First-principles data

Compound	Space group	Case	experiment	Functional	Calculated band gap [eV]
Cs2SnHgBr6	R-3, No. 148	-	-	evGW0@r2SCAN	1.19
Ta4Au	Fmmm, No. 69	-3% biaxial strain in (010), no Poisson relaxation	-	r2SCAN+SOC	0.00
ScS	P-6m2, No. 187	-	ScS (Fm-3m): band gap = 0 eV (a metal, no gap)	SOGGA	0.00
NaGaGe	P63/mmc, No. 194	-	-	LDA	0.32
Ni3CuSn2	P6/mmm	-	-	HSE06	0.00
SrO2	Immm, No. 71	uniaxial [100] strain of +2%	-	HSE06	4.29
In3AlSb3As	Cm, No. 8	uniaxial [100] strain of -1%	-	HSE06	0.49
Zr2TiPt	P4/mmm	-	-	r2SCAN+rVV10	0.00
SrNbNO2	P4mm, No. 99	constrained to the BaNbNO2 lattice	unstrained SrNbNO2 (perovskite): optical gap = 1.8 eV	PBEsol	1.01
RbBa2TaO5	Immm, No. 71	-	-	evGW0@PBEsol	4.87
ScCd3AlO6	R3m	at 8 GPa	-	r2SCANh	1.83
YCuIn	P-62m	-	-	HISS	0.00
Ag2HgSnS2Te2	Fmm2	-	-	HISS+SOC	0.69
Mg3CdTeS3	R3m, No. 160	uniaxial [11-20] strain of -0.5%	-	HSE06	2.52
Hf2H4Se3S	Cm, No. 8	-	-	GW (G₀W₀@PBEsol)	1.66
In2Si2S3O3	P1, No. 1	-	-	PBEsol	1.58